r2SCAN meta-GGA gives orthorhombic BaSrHgSn (Amm2) a B_0 of 28 GPa. HSE06 with spin-orbit coupling gives tetragonal TlBiO₂ (P4mm) a Rashba contribution to the spin texture at the conduction band edge (HSE06) of 0.00 %. r2SCAN+rVV10 gives the (101) surface of AsOCl (P212121) an ionization potential of 7.13 eV. r2SCAN meta-GGA predicts that rhombohedral ordered ScTe₀.₅S₀.₅ (R3m) has a formation energy from the elements of -1.72 eV per atom. r2SCAN meta-GGA gives the (110) cubic Sr₆CBi₂ surface (Fm3̄m) a workfunction of 2.70 eV. r2SCAN meta-GGA predicts that triclinic ordered K₀.₂₅Na₀.₇₅TaSi₂O₇ (P1) has a B_0 of 76 GPa. r2SCAN meta-GGA gives the (111) surface of Ni3GaH (Pm-3m) (no spin) a workfunction of 5.02 eV. r2SCAN meta-GGA gives monoclinic AuTaO₃ (C2/m) a density of 9.51 g/cm^3, a decomposition energy ΔE_d (compound minus competing phases) of 83 meV per atom and a crystal binding energy relative to isolated atoms of 6.08 eV per atom. r2SCAN meta-GGA gives orthorhombic Ba₂MgTe₃ (Pnma) a B_0 of 31 GPa. r2SCANh predicts that tetragonal MnV₂O₆ (P4₂/mnm) has a cell volume per atom of 9.5 Å3/atom. In experiments on MnV2O6 (C2/m), the volume is 11.39 Å³/atom (diffraction). r2SCAN meta-GGA predicts that tetragonal ScGa₂Ge (P4/mmm) has a B_0 of 84 GPa. r2SCAN meta-GGA gives monoclinic Cs₆SBr (C2/m) an intrinsic (phonon-limited) resistivity along the easy transport direction at 300 K of 23.48 μΩ-cm.